Calculated properties

Q: What does SOGGA11 give for rock-salt hafnium mononitride?
A: The bulk modulus B0 is 283 GPa.
In the lab, it shows a bulk modulus of 306 GPa (rock salt).

Task: estimate the rVV10 result for NbPtS3Se (P3m1, trigonal).
Answer: bulk modulus B0 48 GPa

Task: estimate the DFT (PBEsol) result for KNaNb2O6 (Amm2).
Answer: bulk modulus B0 147 GPa
In the lab, KNaNb2O6 (alloy, Amm2) shows a bulk modulus of 120.3 GPa (98% dense, resonant ultrasound spectroscopy).

Task: estimate the SevenNet-l3i5 (machine-learned potential) result for Tl2PdF3I (Amm2, orthorhombic).
Answer: bulk modulus B0 16 GPa